First-principles data

formula	symmetry	system	observed	theory	remark	theoretical least direct gap [eV]
NbCuK2S4	Fddd	-	-	r²SCANh	-	3.10
ZrCuRbSe3	Cmcm	-	band gap = 0.95 eV (diffuse reflectance)	HSEsol	-	0.94
bismuth tellurium iodide	P3m1	lattice parameters and atomic positions from r2SCAN+rVV10	BiTeI (P-3m1): band gap = 0.38 eV	r²SCAN0	-	2.46
HgTlCl3	Pnma	-	band gap = 2.74 eV (single crystal, 292 K, optical absorption edge)	DFT-HSE06	-	4.10
InSb2S4Cl	C2/m	on the r2SCAN+rVV10 structure	band gap = 1.8 eV (UV-vis diffuse reflectance)	GLLB-SC	-	2.71
GdCd4O10B3	Cm	-	-	vdW-DF-cx	-	2.21
cadmium dichloride	R-3m	-	band gap = 6.4 eV (single crystal, near-normal-incidence reflectance)	DFT-HSE06	-	5.15
potassium tetrasilicate	P63/m	-	-	RPBE	-	4.93
kesterite-type CZGeS	-	r²SCAN-relaxed geometry	band gap = 2.25 eV (single crystal, spectroscopic ellipsometry at room temperature)	r²SCAN with spin-orbit coupling	-	1.01
olivine lithium iron(II) phosphate	-	r2SCAN+U relaxed structure	-	r²SCANh	-	3.06
In2Na2GeSe6	Cc	lattice parameters and atomic positions from r2SCAN+rVV10	band gap = 2.47 eV (monoclinic)	G0W0 from r²SCAN	-	3.04
CdEr2S4 spinel	-	-	optical gap = 1.8 eV (spinel, approximate, optical absorption)	PBE0	4f levels left out	2.78
LiN3	C2/m	-	-	HSEsol	-	5.58
caesium bismuth telluride	C2/m	-	band gap = 0.08 eV (approximate)	B3LYP	it relaxed far from the starting structure	1.25
LiNb3O8	P21/c	-	band gap = 3.76 eV (powder, diffuse reflectance)	B3LYP	-	5.00
fluorite-type strontium difluoride	-	-	-	HSEsol	-	9.15
o-silicon monophosphide	-	lattice parameters and atomic positions from r2SCAN+rVV10	band gap = 1.71 eV	G0W0 from r²SCAN	-	2.24
K4Nb2S11	Pca21	on the r2SCAN+rVV10 structure	-	CAM-B3LYP	-	5.12
Li2WO6Te	P21/c	r²SCAN-relaxed geometry	-	LC-ωPBE	-	10.20
Na2MoO4	Fd-3m	-	optical gap = 4.57 eV (absorption edge from [F(R)hv]^2 plot, UV-Vis diffuse reflectance)	rVV10	-	4.25
tricesium arsenide	P63cm	lattice parameters and atomic positions from r2SCAN+rVV10	-	B3LYP	-	1.06
cubic dimagnesium germanide	-	-	smallest direct gap = 1.64 eV (antifluorite, E0 transition at k = 0, tentative assignment, electroreflectance)	HSE06+D3	-	2.05
1:2 ordered perovskite barium magnesium tantalum oxide	-	-	-	AM05	-	3.53
Hg3Bi2S2Cl8	C2/m	lattice parameters and atomic positions from r2SCAN+rVV10	band gap = 3.26 eV (optical measurement)	DD-RSH-CAM with spin-orbit coupling	-	4.22